First-principles data

* phosphorus trioxide [Fd-3m]: rev-vdW-DF2 atomic volume 16.6 Å3/atom; vs lab value: P2O3 (P21/m): volume = 16.60 Å³/atom (diffraction)
* Pt<sub>2</sub>GeSi [Pmc2<sub>1</sub>]: PET-OMat-S (machine-learned potential) atomic volume 16.1 Å3/atom
* GaTe [R3m]: DFT-LDA atomic volume 28.6 Å3/atom; vs lab value: GaTe (C2/m): volume = 29.94 Å³/atom (diffraction)
* ZnCdAsCl [P-6m2]: PW91 C<sub>44</sub> 18.06 GPa
* LuGa<sub>3</sub> [Pm-3m]: PET-OMAD-S (machine-learned potential) (remark: without LO-TO splitting) highest optical phonon frequency at Γ 180 cm^-1
* GeSb<sub>2</sub>S<sub>2</sub>Te<sub>2</sub>, 2D form, strained +1.6% along both in-plane axes: HSE06@PBE (remark: doubtful) electron affinity 5.40 eV
* Sn2Pt2S7Se [Cm]: PET-OMat-S (machine-learned potential) E<sub>f</sub> -0.40 eV/atom
* antiperovskite Co<sub>3</sub>GaN: LAK mean density of states in a window of roughly ±0.2 eV centred on E<sub>F</sub> 0.380 states/eV per atom, spin polarization near the Fermi level -11.19 %, maximum local spin moment 1.333 Bohr magnetons